Calculated properties

At the MACE-MPA-0 (machine-learned potential) level, orthorhombic PtRh2Zn [Cmmm] shows a compression modulus of 216 GPa.

At the PBEsol level, sphalerite-type CdSe (uniaxially strained by +2% along [110]) shows a strain energy of 1.495 meV atom⁻¹ and a uniaxial stress (tension positive) of 0.860 GPa.

According to PBEsol, triclinic AlPS2Se2 [P1] has a GH of 14.73 GPa, a VRH-averaged elastic modulus E of 36.33 GPa, a polycrystalline Poisson's ratio ν (Hill average) of 0.233, a polycrystalline longitudinal elastic wave velocity vl of 3.603 km s⁻¹ and a polycrystalline transverse sound velocity of 2.125 km s⁻¹.

When PbCl2 (Pnma) is measured, the band gap is 4.86 eV (probably a direct gap, at an unstated temperature, from optical spectra, on microcrystals embedded in NaCl). According to HSE06, monoclinic PbCl2 [P21/m] (biaxial ε∥ = +0.5%, (100) plane) has a computed E_gap of 4.4 eV.

According to PBEsol, tetragonal RhIr2Mg3 [P4/mmm] has a compression modulus of 146 GPa.

According to PBEsol, orthorhombic Cs2AuAs [Cmcm] ((001)-plane biaxial strain: +1.5%, cell clamped out of plane) (remark: without LO-TO splitting) has a highest phonon wavenumber at q = 0 (without LO–TO splitting) of 202 cm⁻¹.

According to PBEsol+DMFT, trigonal PdAg2I6 [P-31m] has a maximum long-time d-shell magnetic moment in the paramagnetic phase of 0.038 μB, a max. instantaneous d moment of 0.778 μB and a quasiparticle mass renormalization of 1.011.

According to PET-OMat-S (machine-learned potential), orthorhombic YCoAl2 [Cmcm] (uniaxial ε_[100] = +1.5%, ε⊥ = 0) has a strain energy of 1.698 meV atom⁻¹ and a uniaxial stress (tension positive) of 2.022 GPa.

At the r2SCAN level, monoclinic NaSr2LaSe4 [P2/m] (in the unit cell of NaSr2LaS4) (remark: without LO-TO splitting) shows a highest phonon wavenumber at q = 0 (without LO–TO splitting) of 210 cm⁻¹.

Experimentally, MgGeO3 (Pbca) has an optical gap of 5.68 eV (polycrystal, 295 K, diffuse reflectance). According to rev-vdW-DF2, ilmenite-type MgGeO3 [R-3] has a computed E_gap of 3.8 eV.

As measured, SbPO4 (P21/m) has a density of 4.45 g/cm³ (X-ray density). According to HSE06, orthorhombic SbPO4 [Cmcm] has a crystal density of 4.287 g/cc, an average nearest-neighbor distance of 1.633 Å, a lattice constant a of 6.840 Å, a unit cell dimension b of 6.635 Å, a c of 7.401 Å and a mean bond length between the Sb site and its 8 nearest neighbours of 2.478 Å.

According to r2SCAN, hexagonal Re3SnGe2 [P6/mmm] (in the unit cell of Mn3SnGe2) has an average nearest-neighbor distance of 2.541 Å and a mean bond length between the Re site and its 10 nearest neighbours of 2.593 Å.